Computed values

As measured, unstrained Ni (cubic, Fm-3m) has a density of 8.9 g/cm³ (293 K). As measured, unstrained Ni (fcc, Fm-3m) has a = 3.52 Å (298 K). fcc Ni (biaxially strained by +1.6% in the (111) plane) was studied in DFT-PBE, where its lattice constant a equals 3.543 Å, its ρ equals 8.768 g/cm³, its mean nearest-neighbor separation equals 2.484 Å, its shortest Ni–X distance (X in the first shell) equals 2.484 Å, its maximum distance from Ni to its first-shell neighbors equals 2.526 Å and its strain perpendicular to the (111) plane equals -0.939 %.
Within DFT-r2SCAN, C5Ge2Si4Sn3 (Cm) (at 1.5 GPa) is found to have a lattice constant a of 13.21 Å, a b-axis lattice constant of 3.168 Å, a c of 10.01 Å, a ρ of 5.343 g/cm³, a mean nearest-neighbor separation of 2.032 Å and a shortest Si–X distance (X in the first shell) of 1.817 Å.
Measurements on unstrained Cu3Sn (orthorhombic Cu3Ti type, Pmmn) find a density of 8.9 g/cm³. Cu3Sn (P6_3/mmc) (biaxially strained by -2% in the (0001) plane) was studied in DFT (LDA), where its lattice constant a equals 5.323 Å, its c equals 4.271 Å, its ρ equals 9.803 g/cm³, its mean nearest-neighbor separation equals 2.553 Å, its shortest Cu–X distance (X in the first shell) equals 2.516 Å and its maximum distance from Cu to its first-shell neighbors equals 2.807 Å.
Within DFT-PBEsol, ordered Mg0.625Cd0.375S (P-4) is found to have a lattice constant a of 5.710 Å, a c of 11.44 Å, a ρ of 3.183 g/cm³ and a mean nearest-neighbor separation of 2.458 Å.
Within DFT-r2SCAN, CN7Ti8 (Cmmm) (biaxially strained by +1% in the (001) plane) is found to have a lattice constant a of 6.070 Å, a b-axis lattice constant of 12.15 Å, a c of 4.232 Å, a ρ of 5.246 g/cm³, a mean nearest-neighbor separation of 2.116 Å and a shortest C–X distance (X in the first shell) of 2.116 Å.
When Cl6K2Ta (cubic K2PtCl6-type, Fm-3m) at ambient pressure is measured, a = 9.979 Å (300 K, powder XRD). When Cl6K2Ta (phase not stated) at ambient pressure is measured, the density is 3.017 g/cm³. Within DFT-PBEsol, Cl6K2Ta (Fm-3m) (at 1 GPa) is found to have a lattice constant a of 9.612 Å, a ρ of 3.529 g/cm³, a mean nearest-neighbor separation of 2.609 Å, a shortest Ta–X distance (X in the first shell) of 2.383 Å, a maximum distance from Ta to its first-shell neighbors of 2.383 Å and a ΔV/V_0 of -5.106 %.
SrTlMn2F7 (Imma) was studied in PBE+U, where its lattice constant a equals 7.734 Å, its b-axis lattice constant equals 8.202 Å and its c equals 11.38 Å.
Within DFT-PBE, Al2BiO6Sc (R3) is found to have a lattice constant a of 5.273 Å, a c of 13.37 Å, a ρ of 6.251 g/cm³, a mean nearest-neighbor separation of 1.972 Å, a shortest Al–X distance (X in the first shell) of 1.886 Å and a maximum distance from Al to its first-shell neighbors of 2.003 Å.
IrPdGeSi (Pm) was studied in DFT (LDA), where its lattice constant a equals 5.471 Å, its b-axis lattice constant equals 3.525 Å, its c equals 6.083 Å, its ρ equals 11.30 g/cm³, its mean nearest-neighbor separation equals 2.420 Å and its β angle of the conventional unit cell equals 90.10 degrees.
As measured, La4Ni3O10 (I4/mmm) has a = 3.843, c = 27.942 Å (single crystal, 301.15 K, single-crystal X-ray diffraction). As measured, La4Ni3O10 (Fmmm) has a density of 7.16 g/cm³ (powder, 298 K, from literature cell parameters, X-ray density). tetragonal La4Ni3O10 was studied in DFT-PBEsol, where its lattice constant a equals 3.800 Å, its c equals 27.44 Å, its ρ equals 7.477 g/cm³ and its mean nearest-neighbor separation equals 2.064 Å.
Within DFT-PBE, Al2Co4NbTi (P-4m2) (biaxially strained by -0.5% in the (001) plane) is found to have a lattice constant a of 3.547 Å, a c of 8.152 Å, a ρ of 6.971 g/cm³, a mean nearest-neighbor separation of 2.508 Å, a shortest Co–X distance (X in the first shell) of 2.508 Å and a maximum distance from Co to its first-shell neighbors of 2.737 Å.
Experimentally, O2Si (P6222) has a = 5.01, c = 5.446 Å (β-quartz) and a density of 2.53 g/cm³ (β-quartz). Within DFT-PBEsol, O2Si (P6_222) is found to have a lattice constant a of 5.086 Å, a c of 5.566 Å, a ρ of 2.400 g/cm³, a mean nearest-neighbor separation of 1.617 Å, a shortest Si–X distance (X in the first shell) of 1.617 Å and a maximum distance from Si to its first-shell neighbors of 1.617 Å.